Calculated properties

crystal & space group & system & functional & remark & result & experiment \\
\hline
SbAsTe3 & C2/m & - & rVV10 & - & K$_{0}$ 36 GPa & - \\
ZrScP4 & P6/mmm & - & BEEF-vdW & - & formation energy per atom -0.38 eV per atom & - \\
YbIn$_{2}$O$_{4}$ & #12 & - & PET-OMat-S (machine-learned potential) & - & cell volume per atom 15.3 A^3/atom & - \\
Al$_{2}$BAs$_{3}$ & #44 & under +0.75% shear between [001] and [100] & PET-MAD-S 1.6 (machine-learned potential) & - & strain energy 0.292 meV/atom; τ$_{shear}$ 0.586 GPa & - \\
Si$_{7}$C$_{5}$Ge$_{2}$ & #160 & pressure: 4 GPa & HSE06 hybrid DFT & - & near-Fermi-level density of states (DOS, window half-width ≈ 0.4 eV) 0.145 states/eV per atom & - \\
corundum-type indium oxide & - & under +0.75% shear between [0001] and [1-100] & r2SCAN0 & - & calculated VBM–CBM gap 3.88 eV & unstrained In2O3 (corundum type, R-3c): band gap 3.0 eV (approximate) \\
Nb$_{5}$Re$_{2}$ & #166 & - & PET-OMat-S (machine-learned potential) & - & formation energy per atom -0.20 eV per atom & - \\
Cd$_{2}$Mg$_{6}$S$_{5}$Te$_{3}$ & #156 & biaxial ε$_{∥}$ = +0.5%, (0001) plane & r2SCAN meta-GGA & - & calculated E$_{g}$^dir 1.010 eV & - \\
A15 V$_{3}$Au & - & [110] axis strained by +2%, remaining dimensions unchanged & HSE06 hybrid DFT & - & calculated VBM–CBM gap 0.00 eV & unstrained V3Au (A15, Pm-3n): band gap 0 eV (a metal, no gap) \\
In$_{3}$Y$_{3}$RhCuZn & #190 & - & MACE-MPA-0 (machine-learned potential) & - & cell volume per atom 21.7 A^3/atom & - \\
Zr$_{2}$TiS$_{4}$Se$_{2}$ & #156 & - & DFT-LDA & doubtful: the gap is so narrow that the bands may be crossed or inverted & calculated E$_{g}$^dir 0.028 eV & - \\
Pt$_{7}$In & #225 & - & DFT-LDA & - & cell volume per atom 15.1 A^3/atom & - \\
PtCu$_{6}$Pb & #187 & - & PET-OMat-S (machine-learned potential) & - & formation energy per atom 0.05 eV per atom & - \\
Ga$_{2}$ZrO$_{5}$ & #63 & - & SevenNet-l3i5 (machine-learned potential) & - & cell volume per atom 12.6 A^3/atom & - \\
Hf4TiPt3 & Cmmm & - & r2SCAN meta-GGA & - & cell volume per atom 18.4 A^3/atom & - \\
TaN & P-62m & - & DFT (PBEsol) & - & cell volume per atom 11.2 A^3/atom & volume 11.34 Å³/atom (diffraction) \\
PtSn4S8Se2 & P3m1 & - & GW (G₀W₀@HSE06) & - & calculated E$_{g}$^dir 2.319 eV & - \\
Ag$_{2}$InSbSe$_{4}$ & #40 & - & vdW-DF2 & doubtful: it includes the strain energy of another functional's geometry & ΔE relative to the I-4 configuration 9.164 meV/atom & - \\
La$_{2}$Fe$_{17}$ & #166 & - & DFT (PBEsol) & - & cell length a 8.356 angstrom; lattice parameter c 12.17 angstrom; calculated density 8.305 g/cc; mean NN distance 2.443 angstrom; shortest Fe–X distance (X in the first shell) 2.305 angstrom; maximum first-shell Fe–neighbour separation r$_{max}$ 2.651 angstrom & - \\
Ga2AlP2As & I4/mmm & - & DFT (PBEsol) & - & near-Fermi-level density of states (DOS, window half-width ≈ 0.2 eV) 0.489 states/eV per atom & - \\
MnPt$_{2}$Al & #65 & biaxial ε$_{∥}$ = +2%, (010) plane & DFT (PBEsol) & not the ground state & cell length a 5.733 angstrom; length of lattice vector b 6.944 angstrom; lattice parameter c 2.900 angstrom; calculated density 13.58 g/cc; mean NN distance 2.678 angstrom; shortest Pt–X distance (X in the first shell) 2.678 angstrom & - \\
Zn$_{4}$PbTe$_{5}$ & #166 & - & r2SCAN meta-GGA & - & calculated VBM–CBM gap 0.00 eV & - \\
orthorhombic SrCuO$_{2}$ & - & +2% strain applied along the [010] axis & HSE06 hybrid DFT & doubtful & calculated VBM–CBM gap 0.39 eV & unstrained SrCuO2 (Cmcm): band gap 1.42 eV (single crystal, 300 K, polarized absorption) \\
CsTlLi2Br4 & I-42m & - & DFT (PBEsol) & - & average electron effective mass 0.54 m₀ & - \\